[HSE06] Ta3Mn3Ir3Al2Tl in Imm2: cell volume per atom = 15 Å3/atom
[HSE06] orthorhombic ZnGeN2 in Pna21: unit cell dimension a = 5.452 Å, unit cell dimension b = 6.436 Å, c = 5.184 Å, density = 6.061 g/cm³, mean nearest-neighbor separation = 1.897 Å, mean nearest-neighbour (NN) distance of germanium for a coordination number of 4 = 1.858 Å; vs lab value: a = 6.44, b = 5.467, c = 5.191 Å (ordered orthorhombic, wurtzite-derived, Pna21 setting, x-ray diffraction, on the paper's own axes)
[optB88-vdW] VFeRhPt in Pmmm, +1% uniaxial strain along [001] (remark: doubtful): net magnetization = 0.4 μB per atom
[r2SCAN+D3(BJ)] Ti3S3Se2Te in R3, at 0.5 GPa: relative volume change = -1.495 %
[GW (G0W0@HSE06)] ZnGeO3 in R-3, on the lattice of ZnSnO3: theoretical direct band gap = 3.374 eV
[r2SCAN+D3(BJ)] ZrSnPtS6 in P3m1: density = 5.158 g/cm³, mean nearest-neighbor separation = 2.505 Å, unit cell dimension a = 3.620 Å, c = 16.95 Å, mean bond length between the Zr site and its 6 nearest neighbours = 2.552 Å
[GGA-PBEsol] KCd2InTe2Se2 in Fmm2: electron effective mass = 0.11 m_0
[LDA] ZrNi2Si2 in I4/mmm: electronic density of states near the Fermi level (within about 0.2 eV) = 0.563 states/eV per atom
[r²SCAN] Ti3Co2Cu in P4/mmm, +1.5% biaxial strain in the (001) plane: cell volume per atom = 14 Å3/atom
[rMS-RPBEl] In4S4TeSe in Imm2, +4.5% shear strain between [010] and [001]: ΔE vs. the undeformed cell = 2.809 meV atom⁻¹, shearing stress (τ) = 0.540 GPa
[PBEsol+D3(BJ)] RbMg4P2As in P4/mmm: B_0 = 36 GPa
[GFN1-xTB (tight binding)] Ti2Mo2S5Se3 in P3m1 (remark: doubtful: it relaxed to a cell whose proportions differ from the given one's by over 8%): cell volume per atom = 18 Å3/atom
[HSE06] AlGa3Si2O10 in Pnn2 (remark: doubtful: it includes the strain energy of another functional's geometry): mixing enthalpy with respect to Pnnm Al2SiO5 and Pnnm Ga2SiO5 = 3.823 meV atom⁻¹
[LDA] TiMoSi in P4/nmm: electronic density of states near the Fermi level (within about 0.2 eV) = 0.647 states/eV per atom
[PET-OMAD-S (machine-learned potential)] AgInSe2 in R-3m, +1.5% uniaxial strain along [1-100]: ΔE vs. the undeformed cell = 0.892 meV atom⁻¹, uniaxial stress (+ tensile, − compressive) = 0.916 GPa
[LDA] K4CdAs2 in R-3m: electron effective mass = 0.23 m_0
[r²SCAN] Ta2W3Mn in R-3m, on the lattice of Ta2V3Mn (remark: without LO-TO splitting): highest optical phonon frequency at Γ = 400 cm⁻¹
[r²SCAN] Ce2Ru2Zn in Immm: cell volume per atom = 20 Å3/atom
[HSE06] Rb2BaPtO4 in I-4m2: cell volume per atom = 19 Å3/atom
[GAM] Cu2ZnGeS3Te in Cm: cell volume per atom = 22 Å3/atom
[SevenNet-l3i5 (machine-learned potential)] CsCaCO3F in P-6m2: B_0 = 50 GPa
[BLYP] Sr2Ir in Fm-3m: cell volume per atom = 32 Å3/atom
[QSGW] BaPdO3 in P63mc: theoretical E_g = 4.1 eV
[r²SCAN] BaSrFe2N6 in Fm-3m (remark: doubtful): lowest zone-centre optic mode frequency (negative when imaginary) = 135.4 cm⁻¹